pyrite-type NiSe2 (Pa-3)
functional: optB88-vdW
volume per atom: 18 Å3/atom
lab value: volume = 17.65 Å³/atom (diffraction)

Li₂SO₄·H₂O (P2₁)
functional: vdW-DF-cx
formation energy per atom: -1.7 eV per atom
lab value: formation enthalpy = -411.57 kcal/mol for Li2SO4(H2O) (298 K)

S4 Sc2 Zn1 (Fd-3m)
functional: rev-vdW-DF2
a: 10.472 Å
lab value: a = 10.481 Å (cubic spinel, powder X-ray diffraction)

alpha-BiTaO₄
functional: PBE0
formation energy per atom: -2.3 eV per atom

B1 RbBr
functional: BLYP
formation energy per atom: -1.9 eV per atom
lab value: formation enthalpy = -394.6 kJ/mol, or -2.045 eV/atom (cubic, 298 K)

pyrochlore AgSbO₃
functional: r2SCAN+D3
formation energy per atom: -1.2 eV per atom

D022 VNi3 (I4/mmm)
functional: MACE-MPA-0 (a learned potential that was trained on PBE), at its own relaxed structure and not DFT's
formation energy per atom: -0.2 eV per atom

hcp Mg (P6₃/mmc)
functional: vdW-DF3-opt2
volume per atom: 23 Å3/atom
lab value: volume = 23.24 Å³/atom (diffraction)